DFT results

Formula; Space group; System; Functional; Remark; EA [eV]; experiment
ordered Sb2Se0.5Te2.5; -; nanosheet; PBEsol; -; 4.38; -
lead sulfide (PbS); -; (001)-oriented film, approx. thickness 12 Å, Sn instead of the outermost Pb; rev-vdW-DF2; -; 3.56; -
Bi2Se2Te; -; nanosheet; revPBE+D3(BJ); -; 4.75; -
Ruddlesden–Popper cesium tetrachlorocadmate; -; (100) surface, film 10.8 angstroms in thickness; HSE06; -; 2.39; -
trigonal lutetium scandate (LuScO3); P3m1; (11-20) surface, film 6.9 angstroms in thickness; PBE; -; 1.57; -
monoclinic NbVO5; Cm; (010) surface, film 3.7 angstroms in thickness; LDA; -; 4.87; -
3R-MoSSe; R3m; nanosheet, 1-layer-thick film; LDA; doubtful; 4.63; -
rhombohedral ordered Sn0.25Ge0.75; R3m; (11-20) surface, 4.2 Å film with H-terminated surfaces; PBE+D3; -; 3.29; -
orthorhombic RbO; Immm; (100) surface, film 8.3 angstroms in thickness; TPSS; -; 0.82; -
LaSi2TaO8; I-4m2; (100) surface, 10.3 Å film; PBE0@PBE; -; 2.88; -
wurtzite magnesium oxide; P6_3mc; (10-10) surface, film 8.6 angstroms in thickness; LDA; -; 2.95; MgO (Fm-3m): electron affinity = 1 eV
rhombohedral ordered GaTe0.5Se0.5; R3m; nanosheet, 3 layers thick; PBE0@PBE; doubtful; 3.33; -
trigonal ferric chloride (FeCl3); P312; nanosheet, 1-layer-thick film; PBEsol; -; 6.77; -
germanium telluride (GeTe); -; (11-20)-oriented film, approx. thickness 10 Å, Pb instead of the outermost Ge; r2SCAN; -; 3.69; -
orthorhombic Ga3Sb2P; Imm2; (010) surface, film 12.5 angstroms in thickness; r2SCAN; -; 4.22; -
stishovite (silica); -; (110) surface, film 14.8 angstroms in thickness; PBE+D3; -; 3.85; SiO2 (phase not stated): electron affinity = 0.9 eV
tetragonal Ga2AlPAs2; I-4m2; (100) surface, film 4.0 angstroms in thickness; HSE06@PBE; -; 3.41; -
monoclinic ordered Cd0.75Zn0.25S0.5Se0.5; Cm; (010) surface, film 10.4 angstroms in thickness; LDA; -; 4.59; -
tetragonal GeSc2S4; I-4m2; (100) surface, film 7.8 angstroms in thickness; PBEsol; -; 4.10; -
Rh2O3(II)-type indium oxide; -; (010) surface, film 11.0 angstroms in thickness; PBE0@PBE; -; 5.72; In2O3 (Ia-3): electron affinity = 4.5 eV
rhombohedral indium monotelluride (InTe); R3m; nanosheet, 2 layers thick; PBE0@PBE; -; 3.52; -
α-germanium selenide; Pnma; nanosheet, 2 layers thick; PBEsol; -; 3.62; GeSe (Pnma): electron affinity = 4.27 eV (ionisation energy less the band gap)
zinc blende ZnO; -; (110) surface, film 9.7 angstroms in thickness; TPSS; -; 4.60; ZnO (P63mc): electron affinity = 4.2 eV (approximate)
rock-salt SrTe; Fm-3m; (110) surface, 4.7 Å film; HSEsol; -; 2.16; SrTe (Fm-3m): electron affinity = 2.4 eV (temperature dependence of conductivity and thermionic emission)